DFT results

crystal & space group & case & functional & remark & result & experimental value \\
\hline
FePS & P213 & - & PBE & - & maximum atomic magnetic moment μ$_{max}$ 0.96 Bohr magnetons; μ_0M_s 0.28 T; absolute DOS spin polarization at E$_F$ 100 %; energy change from FM to the most stable non-FM ordering 16 meV per magnetic atom & - \\
rhombohedral BaZr(BO$_3$)$_2$ & #148 & - & PBE & - & atomic volume 13.5 Å³ per atom & BaZr(BO3)2 (R3c): volume = 13.07 Å³/atom (diffraction) \\
tetragonal Ni$_2$CuZn & #119 & - & r2SCAN & - & K$_0$ 181 GPa & - \\
trigonal Rb$_3$NaCr$_2$O$_8$ & #164 & spin-restricted & r2SCAN & - & calculated minimum direct band gap 3.36 eV & - \\
rhombohedral Lu$_2$Al$_2$C$_3$ & #166 & - & r2SCAN+D3 & - & total magnetic moment per atom 0.00 μB per atom & - \\
rhombohedral SnP$_2$Se$_6$ & #146 & - & rev-vdW-DF2 & - & total magnetic moment per atom 0.00 μB per atom & - \\
vacancy-ordered double perovskite Rb$_2$TeCl$_6$ & #225 & - & PBE & - & atomic volume 32.8 Å³ per atom & volume = 29.77 Å³/atom (diffraction) \\
tetragonal CsCuCl$_2$ & #140 & - & r2SCAN & - & calculated minimum direct band gap 3.45 eV & - \\
cubic Ti$_4$C$_3$N & #221 & - & r2SCAN & - & shear modulus G 210 GPa; Young's modulus of elasticity 503 GPa & - \\
monoclinic PdVBr$_4$ & #10 & - & r2SCAN & - & ρ 4.90 g/cm^3; energy relative to competing phases 40 meV/atom; cohesive energy 3.20 eV per atom; density of states at the Fermi energy 0.08 per eV per atom & - \\
ThRu2Si2 & P4/nmm & - & r2SCAN & - & total magnetic moment per atom 0.00 μB per atom & - \\
cubic He$_2$NiMoF$_6$ & #225 & - & r2SCAN & - & calculated bandgap 0.59 eV & - \\
tetragonal CsRbNa$_2$O$_2$ & #99 & - & r2SCAN & - & total magnetic moment per atom 0.00 μB per atom & - \\
rhombohedral SrZrN$_2$ & #166 & spin-restricted & r2SCAN & - & shear modulus G 117 GPa; Young's modulus of elasticity 282 GPa & - \\
cubic NbO & #221 & - & r2SCAN & - & centre of gravity of the occupied O p-orbital PDOS -6.96 eV & - \\
tetragonal RbFeF$_4$ & #123 & - & r2SCAN+U & - & ρ 3.71 g/cm^3; energy relative to competing phases 18 meV/atom & - \\
vacancy-ordered double perovskite Rb2TiCl6 & Fm-3m & - & r2SCAN+rVV10 & - & shear modulus G 10 GPa; Young's modulus of elasticity 26 GPa & - \\
trigonal Li$_4$MnOCl$_4$ & #164 & - & r2SCAN & - & calculated bandgap 2.34 eV & - \\
Fe3ScO6 & R3 & - & PBE & - & calculated minimum direct band gap 0.88 eV & - \\
MoSi2N4 & P63/mmc & - & r2SCAN+D4 & - & atomic volume 10.2 Å³ per atom & - \\
orthorhombic KLi$_2$NbO$_4$ & #40 & - & PBEsol, fully quasi-harmonic & - & mean linear thermal expansion coefficient at 300 K (full QHA, PBEsol) 29.4 ppm/°C & - \\
Ca2SBr2 & P-3m1 & - & HSE06 & - & calculated bandgap 4.52 eV & - \\
orthorhombic KSc$_2$Se$_6$ & #71 & - & r2SCAN+rVV10 & - & ρ 4.45 g/cm^3; energy relative to competing phases 97 meV/atom; cohesive energy 4.13 eV per atom; density of states at the Fermi energy 0.36 per eV per atom & - \\
tetragonal BaCuVSe$_4$ & #82 & - & r2SCAN+rVV10 & - & atomic volume 24.9 Å³ per atom & - \\
orthorhombic TlNiPO$_4$ & #33 & - & r2SCAN+U & - & E$_{form}$ -1.88 eV per atom & - \\
rutile GeO$_2$ & - & - & r2SCAN & - & ρ 6.22 g/cm^3; cohesive energy 5.00 eV per atom & density = 6.28 g/cm³ (rutile, 298 K), cohesive energy = 4.9919 eV per atom (tetragonal, 0 K) \\
orthorhombic CoO$_2$ & #63 & - & r2SCAN+U & - & ρ 4.80 g/cm^3; energy relative to competing phases 351 meV/atom & - \\
SrCaSi2N4 & P-1 & - & r2SCAN & - & E$_{form}$ -1.40 eV per atom & - \\
monoclinic NaCu$_6$As$_3$ & #8 & - & r2SCAN & - & atomic volume 16.9 Å³ per atom & - \\
orthorhombic Rb$_2$PuCl$_5$ & #62 & - & r2SCAN+rVV10 & the magnetic order is undecided & total magnetic moment per atom 0.62 μB per atom & - \\
tetragonal WSeF$_4$ & #107 & - & r2SCAN+D4 & - & atomic volume 19.7 Å³ per atom & - \\
orthorhombic LaCuSnS$_3$ & #63 & - & PBEsol & - & atomic volume 21.4 Å³ per atom & - \\